Calculated properties

TaVCu6Zn4 in I4/mmm, at 20 GPa | GGA-PBEsol (remark: without LO-TO splitting) | top zone-centre optical mode: 327 cm-1
wurtzite CdS in P63mc, -1% uniaxial strain along [1-100] | r²SCAN | lowest zone-center optical phonon frequency (negative if imaginary): 41.21 cm-1 | lattice thermal conductivity at room temperature, averaged over x, y and z: 14.11 W/m·K | phonon thermal conductivity κph in the plane normal to c at room temperature: 13.85 W/m·K | κph ∥ c at room temperature: 14.62 W/m·K | average lattice thermal conductivity of the isotopically pure crystal at room temperature: 14.86 W/m·K [expt.: unstrained CdS (P63mc): thermal conductivity 20 W/(m K) (300 K, approximate), thermal conductivity 20 W/(m K) (along c, 300 K); unstrained CdS (greenockite, P63mc): thermal conductivity 14 W/(m K) (in the basal plane)]
Pb3SnS4 in C2/m, +1.5% equibiaxial strain in (001), other strain components zero | SevenNet-l3i5 (machine-learned potential) | strain energy Es: 4.578 meV per atom | mean in-plane normal stress in the tension-positive convention: 1.776 GPa
LiInTe2 in P-3m1 | DSH | calculated minimum direct band gap: 1.599 eV [expt.: LiInTe2 (tetragonal, I-42d): band gap 1.5 eV (direct)]
Hf2TiV3In2C2 in Fmmm | GGA-PBEsol | volume per atom: 14.9 Å³/atom
Zr2V3Ir in R-3m | GGA-PBEsol (remark: without LO-TO splitting) | top zone-centre optical mode: 348 cm-1
zinc-blende BeS, -1% uniaxial strain parallel to [110] | r²SCAN (remark: without LO-TO splitting) | top zone-centre optical mode: 565 cm-1
GdIr in P63/mmc | PET-OMat-S (machine-learned potential) | polycrystalline shear modulus in the Voigt-Reuss-Hill approximation: 30.65 GPa | E_Hill: 83.71 GPa | C11: 135.1 GPa | C12: 68.74 GPa | C13: 97.51 GPa | C33: 157.6 GPa
In2B2PSb3 in P3m1 | HSE | electronic DOS in a window of about ±0.2 eV centered on the Fermi energy: 0.121 states/eV per atom
SrCuCl4 in I4/mcm | PBEsol+DMFT (remark: not the ground state) | maximum PM-phase persistent d-shell moment: 0.942 μ_B | maximum instantaneous local moment of a d shell: 0.974 μ_B
AgGaSSe in C2/m | rVV10 | volume per atom: 24.2 Å³/atom
SrCu2SiS4 in I-42m, (001) plane strained biaxially by +1.2% | r²SCAN (remark: without LO-TO splitting) | top zone-centre optical mode: 517 cm-1
WO2 in Fm-3m | GGA-PBEsol (remark: without LO-TO splitting) | top zone-centre optical mode: 553 cm-1
L12 Fe3Pt in Pm-3m, +2.4% biaxial strain in the (110) plane, other dimensions held | r²SCAN (remark: without LO-TO splitting) | top zone-centre optical mode: 254 cm-1
Zn2SnO4 in I-42m | AM05 | formation enthalpy: -1.38 eV/atom
PbSi4C in Imm2, -3.6% uniaxial strain parallel to [010] | r²SCAN+SOC | volume per atom: 18.8 Å³/atom
half-Heusler HfIrBi | r²SCAN | volume per atom: 22.0 Å³/atom
TiCoIrAl in Pmmm | PBEsol+SOC | net spin moment: 0.22 μ_B/atom
Nb2V3Al in R-3m, (11-20) plane strained biaxially by +1.2% | HSE (remark: without LO-TO splitting) | top zone-centre optical mode: 439 cm-1
RbCrF6 in R-3, (0001) plane strained biaxially by -3.6% | PBEsol+DMFT | maximum PM-phase persistent d-shell moment: 0.993 μ_B | maximum instantaneous local moment of a d shell: 1.660 μ_B
CoV2O6 in C2/m | PBEsol+U+SOC | net spin moment: 0.33 μ_B/atom [expt.: saturation moment per atom 0.5 μB (powder, in a saturating field, 2 K, SQUID-VSM)]
MAX-phase Zr2InN | r²SCAN+rVV10 | electronic DOS in a window of about ±0.2 eV centered on the Fermi energy: 0.398 states/eV per atom
ZnGaAsO in Pca21 | GGA-PBEsol | Debye temperature from elastic constants: 339.8 K
TiAl2Si2 in P-3m1 | DFT-LDA | volume per atom: 16.3 Å³/atom
BeZnTe2 in Pmc21 | rev-vdW-DF2 (remark: doubtful: it includes the strain energy of another functional's geometry) | energy difference ΔE with respect to the P-4m2 phase: -0.12 meV per atom
TlInS2-II in R-3m | GGA-PBEsol | lowest zone-center optical phonon frequency (negative if imaginary): 46.79 cm-1 | lattice thermal conductivity at room temperature, averaged over x, y and z: 1.260 W/m·K | phonon thermal conductivity κph in the plane normal to c at room temperature: 1.362 W/m·K | κph ∥ c at room temperature: 1.054 W/m·K | average lattice thermal conductivity of the isotopically pure crystal at room temperature: 1.261 W/m·K
ordered K1.5Rb0.5AgBi in Pm | r²SCAN | total (electronic + ionic) dielectric constant: 11.9
Ti5Pt in Cmmm | MACE-MPA-0 (machine-learned potential) | volume per atom: 16.4 Å³/atom
In4AlGaP4Sb2 in P1 | MACE-MPA-0 (machine-learned potential) | Debye temperature from elastic constants: 265.2 K
Y2HfP3 in P-3m1 | GGA-PBEsol | electronic DOS in a window of about ±0.2 eV centered on the Fermi energy: 0.257 states/eV per atom | polycrystalline shear modulus in the Voigt-Reuss-Hill approximation: 73.74 GPa | E_Hill: 181.0 GPa | C11: 202.9 GPa | C12: 53.32 GPa | C13: 74.93 GPa
ScHfIr2 in Fm-3m | AM05 | electronic DOS in a window of about ±0.2 eV centered on the Fermi energy: 0.770 states/eV per atom | Fermi-surface average of vF: 5.019 10⁵ m/s
ordered Ge0.75Sn0.25C in Pm | GGA-PBEsol | calculated VBM–CBM gap: 0.00 eV